With RPBE+D3, we obtain for Cu2InGaSe4 (I-4) (remark: doubtful: so small a gap may close between the k-points) a calculated energy gap of 0.05 eV.
With HSE06@PBE, we obtain for cubic perovskite NbKO3 a calculated energy gap of 3.37 eV.
With r2SCANh, we obtain for rutile CoF2 a calculated energy gap of 3.69 eV.
With HSEsol, we obtain for Hf2ZrSiO8 (Pmm2) (on the lattice of Hf2ZrTiO8) a calculated energy gap of 2.79 eV.
With PBE0@PBE, we obtain for Hf4S7Se (P3m1) a calculated energy gap of 2.07 eV.
Calculations on Li2CuS2 (I-4) with PBE+D3(BJ) yield a calculated energy gap of 0.00 eV.
With HSE06@PBE, we obtain for Sn2HfBa3O9 (P4/mmm) (biaxially strained by -3% in the (001) plane, cell otherwise fixed) a calculated energy gap of 3.85 eV.
With DFT (LDA), we obtain for Sn2PbBaS4 (C2/m) (+1.5% (010) biaxial strain) a calculated energy gap of 0.83 eV.
With DFT-PBEsol, we obtain for Pd2BaPAs (P4/mmm) (+2% (001) biaxial strain) a calculated energy gap of 0.00 eV.
With WC, we obtain for Sn2PtGd (P4/mmm) a calculated energy gap of 0.00 eV.
With BLYP+D3(BJ), we obtain for theta-Al2O3 (C2/m) (+0.8% uniaxial strain along [010]) a calculated energy gap of 5.05 eV. In the lab, unstrained Al2O3 (θ, C2/m) shows a band gap of 7.4 eV.
Calculations on Co4GeSi3 (R3) (-1% (10-10) biaxial strain) with DFT-PBEsol yield a calculated energy gap of 0.00 eV.
With rev-vdW-DF2, we obtain for Pb6SSe2Te3 (P3m1) a calculated energy gap of 0.43 eV.
Calculations on Hg2CdMg2Te5 (I-4m2) with B3LYP yield a calculated energy gap of 1.64 eV.
With HSE06@PBE, we obtain for W4S5Se3 (Pm) (biaxially strained by +1% in the (001) plane, cell otherwise fixed) a calculated energy gap of 1.18 eV.
With rev-vdW-DF2, we obtain for Cr4OS3Br4 (Pmm2) a calculated energy gap of 0.00 eV.
Calculations on In2GaAlSb4 (Fmm2) (+1.5% biaxial strain in the (001) plane) with DFT-r2SCAN (remark: doubtful: so small a gap may close between the k-points) yield a calculated energy gap of 0.08 eV.
With DFT-PBE, we obtain for FeCo2Si6 (P-3m1) (-1% uniaxial strain along [0001]) a calculated energy gap of 0.00 eV.
With DFT (LDA), we obtain for In2Sc2YN5 (Imm2) a calculated energy gap of 0.87 eV.
With HSE06@PBE, we obtain for ZrSiC2 (P63mc) a calculated energy gap of 1.60 eV.
Calculations on rhombohedral YOF (R-3m) with GW (G0W0 from PBEsol) yield a calculated energy gap of 7.22 eV. Measurements on YOF (R-3m) find a band gap of 7.2 eV (powder).
With DFT-r2SCAN, we obtain for double perovskite MoZnBa2O6 a calculated energy gap of 2.58 eV.
With PBE+D3(BJ), we obtain for SnZnO2 (I4mm) a calculated energy gap of 1.16 eV.
With rVV10, we obtain for Sn2ZrMo2S10 (P-3m1) a calculated energy gap of 0.00 eV.